ordered Ga0.8Al0.2P (R3m) | PET-OMat-S (machine-learned potential) | formation energy: -0.46 eV/atom
magnesia | RPBE | V/N: 10.1 Å³ per atom; vs experiment: volume 9.35 Å³/atom (300 K, diffraction)
SrCa2La (P4/mmm) | DFT (PBE) (remark: doubtful: it includes the strain energy of another functional's geometry) | ΔH_mix relative to SrCa (Pm-3m) and CaLa (Pm-3m): 27.10 meV atom⁻¹
ordered W0.5Mo0.5S1.5Te0.5, Ta at the W position in a sheet, dopant: Ta, 16.7% | DFT (PBEsol) (remark: doubtful) | work function: 5.88 eV
ZrSnS4 (P3m1), N at the S position (site 3 of 8), 1 of 24 replaced | PBE+D3(BJ) (remark: doubtful) | calculated largest gap near EF: 0.460 eV
SiGe (P-3m1), (11-20) surface, 5.9 Å film, hydrogen-capped | hybrid DFT (HSE06) | electron affinity (EA): 2.87 eV
A15 V3Co, Ni at the Co position, 1 of 8 replaced | DFT (PBE) | density of states within about 0.4 eV of the Fermi energy: 1.060 states/eV per atom
Al5InAs5P (Cm) | PET-OMat-S (machine-learned potential) | Hill shear modulus: 37.83 GPa | isotropic Young's modulus in the Voigt–Reuss–Hill (VRH) scheme: 95.19 GPa | largest normal-mode wavenumber at the simulation cell's Brillouin-zone center: 390.6 cm⁻¹ | ΔH_mix relative to In6As5P (Cm) and Al6As5P (Cm): 6.991 meV atom⁻¹ | Poisson's ratio (Hill): 0.258 | Vickers hardness HV from an empirical formula: 5.712 GPa
MnBi2S4 (R-3m), atomically thin sheet, layer number N = 1 | rev-vdW-DF2 | net magnetic moment μ: 0.71 μB/atom
Mo4Se5S3, sheet | HSEsol (remark: doubtful) | electron affinity (EA): 3.72 eV
(11-20) δ′-niobium mononitride surface (P6_3/mmc), 4.5 Å slab | r2SCAN+D3(BJ) | work function: 3.99 eV; vs experiment: NbN (phase not stated): work function 3.92 eV
aluminum (I4/mmm) | DFT (r2SCAN) | V/N: 16.0 Å³ per atom; vs experiment: Al (Fm-3m): volume 16.41 Å³/atom (diffraction)
2H-tantalum(IV) sulfide, atomically thin sheet, thickness of 4 layers | PBE+D3(BJ) | average nearest-neighbor distance: 2.469 angstrom | thickness t measured between outermost atomic centres: 21.19 angstrom | mean interlayer spacing ⟨d⟩: 6.014 angstrom
(010) NbWSi4 surface (P2_1/m), 9.1 Å slab | DFT (PBE) | density of states within about 0.2 eV of the Fermi energy: 0.560 states/eV per atom
magnesium metasilicate (R32) | rigid-ion Morse (force field) | c44: 46.15 GPa | largest normal-mode wavenumber at the simulation cell's Brillouin-zone center: 914.4 cm⁻¹ | Poisson's ratio (Hill): 0.343 | longitudinal sound velocity vl (polycrystalline): 9.271 km/s | vt (polycrystal): 4.531 km/s | Debye temperature from elastic constants: 725.6 K; vs experiment: MgSiO3 (enstatite, Pbca): Poisson's ratio 0.22, Debye temperature 734 K (298 K, from elastic constants); MgSiO3 (orthorhombic): transverse speed of sound 4.864 km/s (single crystal, 298 K, Hill average from single-crystal elastic constants, Brillouin scattering); MgSiO3 (perovskite, Pnma): longitudinal speed of sound 10.94 km/s (298 K)
Cs2S3 (Cmc21) | DFT (PBE) | lattice parameter a: 7.827 angstrom | cell length b: 11.16 angstrom | lattice parameter c: 8.410 angstrom | crystallographic density Dx: 3.272 g/cm3 | average nearest-neighbor distance: 2.642 angstrom | shortest interatomic contact: 2.101 angstrom; vs experiment: a = 7.712, b = 10.939, c = 8.111 Å (diffraction, on the paper's own axes), density 3.47 g/cm³
(0001) trigonal yttrium oxyfluoride surface, 6.3 Å slab | DFT (PBEsol) | electron affinity (EA): 1.64 eV
(001) B20 chromium monosilicide surface, 6.8 Å slab | DFT-LDA (remark: doubtful) | surface energy: 2.51 J/m²
iron thioindate (I4_1/amd) | DFT-LDA | density of states within about 0.4 eV of the Fermi energy: 0.404 states/eV per atom | spin polarization near the Fermi level: -84.81 % | maximum site-projected spin moment: 3.158 μ_B
WMoS4 (P-6m2), neutral W vacancy, 24-atom cell | PBE+D3(BJ) | average outward relaxation of the first-neighbor shell around the defect: -0.001 angstrom | largest host-atom relaxation distance: 0.078 angstrom
gallium antimonide | DFT (r2SCAN) | K0: 50 GPa; vs experiment: bulk modulus 56 GPa (zincblende)
barium monosilicide (Cmcm) | DFT (PBEsol) | DOS at the Fermi level: 0.368 states/eV per atom
rock-salt LiBr (Fm-3m), (001) surface, 13.5 Å film | DFT-LDA | surface energy: 0.22 J/m²
SnSe2O6 (Pa-3), In at the Sn position, 1 of 4 replaced | DFT (PBE) | lattice parameter a: 8.433 angstrom | average bond length at the dopant site (6 nearest neighbors): 2.174 angstrom | volume change per atom: 1.737 %